Simulation summary

compound; space group; system; experiment; method; remark; result
MnRe3Ga4Si4 (manganese rhenium gallium silicide); I4mm, tetragonal; -; -; r2SCAN meta-GGA; -; calculated smallest direct gap 0.515 eV
MgCdHg3S5 (magnesium cadmium mercury sulfide); R3m, rhombohedral; -; -; DFT-LDA; doubtful: the gap is so narrow that the bands may be crossed or inverted; calculated smallest direct gap 0.041 eV
BN; F-43m, cubic; -; BN (hexagonal (layered), P63/mmc): smallest direct gap 6.42 eV (film, 300 K, photocurrent excitation spectroscopy); DD-r2SCANH; -; calculated smallest direct gap 11.64 eV
Al2TeSe4; I4/m, tetragonal; at 1 GPa; -; DD-PBE0; -; calculated smallest direct gap 2.451 eV
LiH (lithium hydride); R3m, rhombohedral; -3% biaxial strain in the (0001) plane; -; HSE06 hybrid DFT; -; "calculated smallest direct gap 4.279 eV; energy relative to the unstrained cell 5.444 meV/atom; mean in-plane stress, positive in tension -3.833 GPa"
CdSnSiO5; C2/c, monoclinic; -0.8% uniaxial strain along [001]; -; HSE06 hybrid DFT; -; calculated smallest direct gap 4.268 eV
Cs2SrF4; I4/mmm; at 1 GPa; -; rev-vdW-DF2; -; calculated smallest direct gap 5.689 eV
Ag2Al2STe3; C2, monoclinic; at 1.5 GPa; -; HSE06 hybrid DFT; -; calculated smallest direct gap 2.206 eV
InAlTe2 (indium aluminum telluride); I4/mcm, tetragonal; -; -; AK13; -; calculated smallest direct gap 0.270 eV
LaTeO3F; P-1, triclinic; +1% uniaxial strain along [100]; -; r2SCAN meta-GGA; -; calculated smallest direct gap 4.230 eV
In2Ga2P3As; Cmm2, orthorhombic; -; -; HSE06 hybrid DFT; -; calculated smallest direct gap 1.485 eV
Sr2Ca4TeSe5; C2, monoclinic; +3.38% shear strain between [100] and [010]; -; evGW0@r2SCAN; -; calculated smallest direct gap 4.307 eV